First-principles data

MnFeAl2 in P4/mmm, +1% biaxial strain in the (100) plane by PBEsol → length of lattice vector c 5.968 Å, mass density 5.624 g/cm3, mean nearest-neighbour distance 2.478 Å, shortest bond length from Al to its first coordination sphere 2.444 Å, maximum first-shell Al–neighbour separation r_max 2.881 Å, ε_⊥ (normal to the (100) plane) -0.807 %
Pd₂TaHf₃Sb₆ in Fmm2 by PBEsol → cell volume per atom 21 Å³/atom
kesterite SnZnAg₂Te₄ by SOGGA → lowest zone-center optical phonon frequency (negative if imaginary) 27.94 1/cm
Al₂AgCuC₂O₂Cl₈ in P1, ε_[010] = +1.5%, uniaxial by r2SCAN+D3(BJ) → lowest zone-center optical phonon frequency (negative if imaginary) 28.13 1/cm
VRbBr₃ in P6₃/mmc by r²SCAN (remark: not the ground state) → lattice parameter a 7.454 Å, length of lattice vector c 6.452 Å, mass density 4.024 g/cm3, mean nearest-neighbour distance 2.860 Å, average bond length from Br to its 2 closest atoms 2.643 Å; vs lab value: a = 7.408, c = 6.28 Å (diffraction)
RuLiF₆ in P312 by GAM → formation energy from the elements -2.1 eV atom⁻¹
Ti2MoPd in Fm-3m by BEEF-vdW → cell volume per atom 16 Å³/atom
LaNi4Zn in Cmmm, on the lattice of LaPd4Zn by r²SCAN → mean nearest-neighbour distance 2.646 Å, avg. 1NN shell distance (Ni site) 2.809 Å
InGaN2 in R3m by PET-OMat-S (machine-learned potential) (remark: without LO-TO splitting) → top zone-centre optical mode 652 1/cm
Rh3Al2In in P4/mmm by r²SCAN → mass density 9.234 g/cm3, mean nearest-neighbour distance 2.606 Å, lattice parameter a 2.980 Å, length of lattice vector c 9.671 Å, average Al-site bond length (14 nearest neighbors) 2.777 Å
Te₃SeO₈ in Pm by rVV10 → formation energy from the elements -1.0 eV atom⁻¹
InTi₂YC in P4/mmm by r²SCAN → mass density 5.785 g/cm3, mean nearest-neighbour distance 2.387 Å, lattice parameter a 4.326 Å, length of lattice vector c 4.778 Å, average Y-site bond length (2 nearest neighbors) 2.389 Å
ScRbO₂ in P4/nmm by PBEsol → static dielectric constant κ 9
Rb₂CsAt₃ in P-3m1, (0001) plane strained biaxially by +1%, remaining dimensions unchanged by PBEsol → ΔE vs. the undeformed cell 0.596 meV/atom, ⟨σ_∥⟩ (tension positive) 0.192 GPa
CdI2-type HfSe₂, ε_[11-20] = -1.6%, uniaxial by PBE0 → theoretical min. direct gap 2.810 eV; vs lab value: unstrained HfSe2 (1T, P-3m1): smallest direct gap = 2.02 eV (reflectivity)
Y2O2Se in P-3m1, +1.2% biaxial strain in the (0001) plane by r²SCAN → lattice parameter a 3.878 Å, length of lattice vector c 6.748 Å, mass density 5.455 g/cm3, mean nearest-neighbour distance 2.401 Å, shortest bond length from O to its first coordination sphere 2.256 Å, maximum first-shell O–neighbour separation r_max 2.308 Å
Zn2InNO2 in Cmc21 by PBEsol → bulk modulus B_0 136 GPa
ZrHfCO in P4/mmm by PET-OMAD-S (machine-learned potential) → bulk modulus B_0 216 GPa
YSeO₃F in P2₁/m, ε_[100] = -1.5%, uniaxial by evGW0@PBEsol → theoretical VBM–CBM gap 6.8 eV
Ca₄Si₂Se₇S in Pm, (100) plane strained biaxially by +1.6%, remaining dimensions unchanged by PBEsol → ΔE vs. the undeformed cell 3.178 meV/atom, ⟨σ_∥⟩ (tension positive) 1.234 GPa
Sc₂AsS in P6₃/mmc by SCAN → theoretical VBM–CBM gap 0.0 eV
BaSO₄ in Cmcm by PBEsol → lowest zone-center optical phonon frequency (negative if imaginary) 31.56 1/cm, one-third of the trace of the high-frequency dielectric tensor 2.617, orientationally averaged refractive index in the long-wavelength limit 1.618; vs lab value: BaSO4 (rhombic, Pnma): refractive index = 1.64 (anisotropic)
tetradymite (Bi₂Te₂S), [11-20], [0001] shear strain component = +3.6% by B3LYP → theoretical min. direct gap 1.137 eV; vs lab value: unstrained Bi2Te2S (R-3m): band gap = 0.22 eV (polycrystal, from the Seebeck coefficient against temperature)
Mg₃PbSSe₃ in Pmm2 by r²SCAN → lowest zone-center optical phonon frequency (negative if imaginary) 32.62 1/cm, one-third of the trace of the high-frequency dielectric tensor 5.152, orientationally averaged refractive index in the long-wavelength limit 2.270